Calculated properties

Calculations on Mg4Au3In (#166) with vdW-DF-C09 yield a mean density of states in a window of roughly ±0.2 eV centred on EF of 0.277 states/eV per atom.
Calculations on a Cd atom occupying an Al lattice site (4-fold site) in CaAl2SiO6 (#9) (1 out of 8) with PBEsol+D3(BJ) yield a calculated largest energy gap near the Fermi level of 3.530 eV and a calculated energy gap between occupied and unoccupied states of 0.196 eV.
With hybrid DFT (HSE06), we obtain for a P atom occupying a N lattice site in antiperovskite Ni3InN (x_P = 25%) a mean density of states in a window of roughly ±0.4 eV centred on EF of 0.244 states/eV per atom.
With hybrid DFT (HSE06), we obtain for a neutral Pd-on-Cu antisite in Hf4PdCu (P4/mmm) (54-atom cell) a mean density of states in a window of roughly ±0.4 eV centred on EF of 0.535 states/eV per atom.
Calculations on K4ICl3 (Pm-3m) with MS2 (remark: doubtful: it includes the strain energy of another functional's geometry) yield an enthalpy of formation of -1.95 eV atom⁻¹.
Calculations on L12 PtNi3 (#221) with DFT (LDA) yield a mean density of states in a window of roughly ±0.4 eV centred on EF of 1.587 states/eV per atom, a spin polarization P close to the Fermi level of -49.16 % and a maximum local spin moment of 0.677 Bohr magnetons.
Calculations on the (001) surface of Fe2Al (I41/amd) (16.7 Å film) with hybrid DFT (HSE06) (remark: doubtful) yield a work function φ of 4.48 eV.
Calculations on a neutral vanadium-on-Ac antisite defect in AcZn2VN4 (#121) (32-atom supercell, elemental reference states) with r2SCAN+rVV10 yield an E_f of 3.27 eV.
With DFT (r2SCAN), we obtain for ordered Ba0.5Ca0.5As (#187) (remark: doubtful: the gap is so narrow that the bands may be inverted) an effective mass of electrons of 0.23 m_0.
With PET-MAD-S 1.6 (machine-learned potential), we obtain for Ca5Au2 (#15) a mean atomic volume of 31.6 Å³/atom. Experimentally, it has a volume of 31.50 Å³/atom (diffraction).
Calculations on Y4Pd2Ag (10-11) (#166) (thickness t = 8.4 Å) with DFT (r2SCAN) yield a mean NN distance of 2.809 Å, a film thickness t from the outermost nuclear positions of 6.906 Å and a shortest interatomic distance d_min of 2.664 Å.
With HISS+SOC, we obtain for the (010) surface of Y2ScZr3N6 (C2/m) (14.7 Å film) a calculated band-gap energy of 0.00 eV.
Calculations on a neutral vacancy on the Au sublattice in Mg4Au2Ag3 (#164) (36-site supercell) with r2SCAN+D3(BJ)-ATM+SOC yield a mean density of states in a window of roughly ±0.4 eV centred on EF of 0.276 states/eV per atom.
With DFT (r2SCAN), we obtain for CrMnAl2 (110) (#99) (thickness t = 4.1 Å) (remark: doubtful) a work function φ of 4.36 eV.
Calculations on Y3Cu4Zn2 (110) (#12) (thickness t = 11.6 Å) with DFT (r2SCAN) yield a calculated band-gap energy of 0.00 eV.
With HSE03+SOC, we obtain for BaZnSe2 (101) (#84) (thickness t = 12.8 Å) a CBM depth below vacuum of 3.08 eV.